Calculated properties

According to TM, InRbCs2F6 in Fm-3m, No. 225 has a volume of 20.9 Å³/atom.
At the DFT-PBEsol level, NbAuIn2 in P4/mmm (on the lattice of NbCuIn2) shows a resistivity times mean free path, ρλ (in the basal plane) of 19.94 10⁻¹⁶ Ω m² and a resistivity times mean free path, ρλ (along c) of 18.59 10⁻¹⁶ Ω m².
According to hybrid DFT (HSE06), Ga3BP4 in P-4m2, No. 115 ((001) plane strained biaxially by +0.75%) (remark: without LO-TO splitting) has a top optical phonon of 655 cm-1.
According to DFT (r2SCAN), Sr2RuH6 in Fm-3m has a computed smallest direct gap of 2.626 eV.
According to DFT-PBEsol, Al5Co in I4/mcm, No. 140 has a lowest optical phonon at the zone centre (negative if imaginary) of 137.7 cm⁻¹, a resistivity from phonons at 300 K (in the basal plane) of 31.90 μΩ cm, a resistivity from phonons at 300 K (along c) of 37.33 μΩ cm, an electron-phonon coupling constant λ of 0.257 and an electrons' mean free path at 300 K of 8.086 nm.
At the DFT (r2SCAN) level, AlIr2ZrY in I-4m2, No. 119 (uniaxially strained by -2.4% along [001]) shows a mean transverse strain of 1.028 %.
According to hybrid DFT (HSE06), CaVZnF6 in P312 (+1.2% biaxial strain in the (0001) plane) has a strain normal to the (0001) plane of -1.792 %.
According to hybrid DFT (HSE06), Sn3CdS4 in P4/mmm, No. 123 has an energy of formation of -0.41 eV/atom.
At the DFT-PBEsol level, In4AsSb3 in Pmm2, No. 25 ((001) plane strained biaxially by -1%) (remark: without LO-TO splitting) shows a top optical phonon of 204 cm-1.
According to r2SCAN+rVV10+SOC, Ge4SSeTe2 in R3m, No. 160 has a computed band gap of 0.21 eV.
At the r2SCAN+rVV10 level, InVSbF6 in P3, No. 143 ((0001) plane strained biaxially by +1%) (remark: without LO-TO splitting) shows a top optical phonon of 457 cm-1.
According to r2SCAN+rVV10, BTeF in R3m has a hole mass (harmonic mean over directions) of 0.255 m_e.
At the DFT (r2SCAN) level, c-TiS2 shows a volume of 19.7 Å³/atom. When TiS2 (C2/m) is measured, the volume is 39.12 Å³/atom (diffraction).
At the DFT (r2SCAN) level, IrMo in Cmmm, No. 65 shows an energy of formation of -0.21 eV/atom.
At the DFT (r2SCAN) level, AlGa2AsSb2 in I-4m2, No. 119 shows an energy of formation of 0.07 eV/atom.
At the DFT-PBEsol level, CuAuLa2Ge2 in P3m1, No. 156 shows a lowest optical phonon at the zone centre (negative if imaginary) of 72.75 cm⁻¹.
At the hybrid DFT (HSE06) level, Al7GaN8 in Cmmm, No. 65 ((001) plane strained biaxially by -1%) shows a computed band gap of 4.99 eV.
According to DFT (r2SCAN), Cu3IrTi4 in P4mm, No. 99 has a density of 8.259 g/cm³, a mean distance to the nearest neighbour of 2.577 Å, a lattice constant a of 4.388 Å, a lattice constant c of 5.998 Å and a mean distance from the Ir site to its 14 nearest neighbours of 2.808 Å.
At the PET-OMat-S (machine-learned potential) level, W3NbTi2N6 in R3, No. 146 shows a shear modulus (Hill average) of 204.0 GPa, a Young's modulus (Hill average) of 506.2 GPa, an elastic constant C11 of 525.1 GPa, an elastic constant C12 of 200.9 GPa, an elastic constant C13 of 191.1 GPa and an elastic constant C33 of 739.6 GPa.
At the BLYP level, TiVGe in P-62m, No. 189 shows a computed band gap of 0.00 eV.
At the DFT-PBEsol level, Sn3NiBa in I4mm, No. 107 shows a volume of 24.8 Å³/atom.
According to optB88-vdW, Cs4ClBr3 in Pm-3m, No. 221 has a computed band gap of 4.34 eV.
According to DFT (LDA), GaInAsSb in P3m1 (-0.75% biaxial strain in the (11-20) plane) has an energy relative to the unstrained cell of 1.139 meV/atom and a mean in-plane stress, positive in tension of -0.861 GPa.
At the DFT-PBEsol level, Ta2O5 in Pmmn, No. 59 ((100) plane strained biaxially by -1.6%) shows a volume of 13.5 Å³/atom. In the lab, unstrained Ta2O5 (Pmmm) shows a volume of 12.73 Å³/atom (diffraction).
At the SCAN level, V4GaGe in P4/mmm shows a density of states within about 0.2 eV of the Fermi level of 0.700 states/eV per atom.
According to PBEsol+DMFT, RuTi2Si2 in Immm, No. 71 ((001) plane strained biaxially by -0.8%) has a largest lasting moment of a d shell in the paramagnet of 0.115 μB, a largest instantaneous moment of a d shell of 1.625 μB and a mass enhancement of the quasiparticles of 1.165.
According to DFT (r2SCAN), CdCaAsH in P6_3mc, No. 186 (uniaxially strained by +0.5% along [11-20]) has a lattice constant a of 4.351 Å, a lattice constant c of 9.865 Å, a density of 4.677 g/cm³, a mean distance to the nearest neighbour of 2.228 Å, a shortest distance from H to its first shell of neighbours of 1.848 Å and a longest distance from H to its first shell of neighbours of 1.848 Å.
According to PET-OMAD-S (machine-learned potential), Si2Ge3 in C2/m, No. 12 has a mean lattice thermal conductivity at 300 K of 31.64 W/(m K) and a mean lattice thermal conductivity at 300 K with a single isotope of each element of 34.50 W/(m K).
At the DFT (LDA) level, Y2LuAlO in P4/mmm (at 15 GPa) shows a density of states within about 0.2 eV of the Fermi level of 0.476 states/eV per atom.
At the RPA@r2SCAN level, Mg2B2C in C2/m, No. 12 (remark: doubtful: it includes the strain energy of another functional's geometry) shows an energy of formation of 0.29 eV/atom.
According to DFT-PBEsol, CdSb2 in I4_122, No. 98 has a density of states within about 0.2 eV of the Fermi level of 0.135 states/eV per atom, a shear modulus (Hill average) of 14.67 GPa, a Young's modulus (Hill average) of 38.70 GPa, an elastic constant C11 of 39.47 GPa, an elastic constant C12 of 31.03 GPa and an elastic constant C13 of 30.79 GPa.
According to DFT (r2SCAN), TaNa3SSe3 in R3m, No. 160 has a mean electronic relative permittivity of 2.389, a long-wavelength refractive index (mean over directions) of 1.546 and a birefringence (extraordinary less ordinary index) of -0.021.